Computed values

| Crystal | Symmetry | Case | Method | Remark | Result | measured |
|---|---|---|---|---|---|---|
| rock-salt GaTe | Fm-3m, no. 225 | at 2 GPa | r2SCAN meta-GGA | - | unit-cell parameter a 5.794 Å; density 6.738 g/cc; average distance from each atom to its closest neighbor 2.897 Å; shortest Ga–neighbor distance in the first coordination shell 2.897 Å; distance from Ga to its farthest first-shell neighbor 2.897 Å; volume change -3.363 % | GaTe (monoclinic, C2/m) at ambient pressure: density = 5.44 g/cm³ |
| V7Mo2 | C2/m, no. 12 | +2.25% biaxial (100) strain at constant perpendicular cell length | r2SCAN meta-GGA | - | average distance from each atom to its closest neighbor 2.625 Å; shortest Mo–neighbor distance in the first coordination shell 2.607 Å; distance from Mo to its farthest first-shell neighbor 2.669 Å | - |
| Be2Hf | P6/mmm | +2.25% uniaxial strain along [11-20] | DFT-LDA | - | density of states N(E) averaged over approximately EF ± 0.2 eV 0.561 states/eV per atom; average electron speed at the Fermi level 4.627 10⁵ m/s; E_strained − E_unstrained 4.502 meV per atom; uniaxial stress (tension positive) 5.141 GPa | - |
| YUO4 | P4/mmm, no. 123 | - | rVV10+U | - | net magnetic moment μ 0.17 Bohr magnetons per atom | - |
| CsPbBr3 | Amm2, no. 38 | - | DFT (PBEsol) | - | energy relative to the Pm-3m phase -10.84 meV per atom | - |
| ScMn6Al2Ge4 | P-6m2 | spins ferromagnetic | r2SCAN meta-GGA | doubtful: it includes the strain energy of another functional's geometry | E_form -0.25 eV atom⁻¹ | - |
| Ga5SiTe4 | I4/m, no. 87 | - | PET-OMat-S (machine-learned potential) | - | E_form -0.12 eV atom⁻¹ | - |
| Ta2TiNb3C6 | P3m1, no. 156 | - | HSE06 hybrid DFT | - | calculated electronic band gap 0.00 eV | - |
| ordered Ge0.2Si0.8 | I-4m2, no. 119 | - | r2SCAN meta-GGA | - | atomic volume 20.6 A^3/atom | - |
| chalcopyrite AgGaSe2 | I-42d, no. 122 | at 1 GPa | revPBE0 | - | calculated electronic band gap 2.17 eV | AgGaSe2 (I-42d) at ambient pressure: band gap = 1.83 eV (direct) |
| Ni3AuSe | Pm-3m | - | PET-MAD-S 1.6 (machine-learned potential) | without LO-TO splitting | highest optical phonon frequency at Γ 422 cm-1 | - |
| Cs2N3I | P4/mbm | - | HSEsol | - | calculated electronic band gap 5.20 eV | - |
| FeTlO3 | R-3, no. 148 | +0.75% shear, axes [1-100] and [11-20] | DFT-LDA | - | largest on-site spin moment 1.947 Bohr magnetons | - |
| ordered Sn0.5Ge0.5C2 | P3m1, no. 156 | - | r2SCAN+SOC | - | density of states N(E) averaged over approximately EF ± 0.4 eV 0.214 states/eV per atom | - |
| Sr2MgAsPO8 | R3m, no. 160 | - | DFT (PBEsol) | - | median energy of optical transitions 10.38 eV | - |
| Ta2O5 | Pmmn | +0.5% uniaxial strain along [100] | DFT (PBEsol) | - | unit-cell parameter a 3.864 Å; cell length b 12.98 Å; c-axis lattice parameter 3.865 Å; density 7.568 g/cc; average distance from each atom to its closest neighbor 1.934 Å; shortest Ta–neighbor distance in the first coordination shell 1.903 Å | unstrained Ta2O5 (phase not stated): density = 8.2 g/cm³ (printed as specific gravity) |
| Hf3SSe2Te3 | P3m1, no. 156 | (0001) in-plane biaxial strain of +0.8% | DFT-LDA | - | density of states N(E) averaged over approximately EF ± 0.2 eV 0.230 states/eV per atom | - |
| Ir2VAl | Fm-3m, no. 225 | in the unit cell of Mn2VAl | MVS | - | net magnetic moment μ 0.50 Bohr magnetons per atom | - |
| In2Ga2GeO8 | C2/m, no. 12 | (001) in-plane biaxial strain of -1% | PBEsol+D3 | doubtful | directionally averaged hole effective mass (harmonic mean) 3.556 m_e | - |
| MoMn3S4 | P-43m, no. 215 | - | SOGGA | doubtful | atomic volume 18.5 A^3/atom | - |
| C8H4N2S2 | P21/c | at 6 GPa | HSE06+D3 | - | atomic volume 9.4 A^3/atom | C8H4N2S2 (P21/c) at ambient pressure: volume = 11.69 Å³/atom (153 K, diffraction) |
| Nb2V2C3N | R-3m, no. 166 | - | r2SCAN meta-GGA | - | B0 309 GPa | - |
| 1T-PtS2 | - | +3% biaxial (10-10) strain at constant perpendicular cell length | GLLB-SC | - | directionally averaged hole effective mass (harmonic mean) 0.647 m_e | - |
| YAg2In2 | I4/mmm, no. 139 | - | PET-MAD-S 1.6 (machine-learned potential) | - | elastic stiffness c11 66.19 GPa; elastic stiffness c12 87.78 GPa; elastic stiffness c13 58.64 GPa; elastic stiffness c33 115.8 GPa; elastic stiffness c44 24.41 GPa | - |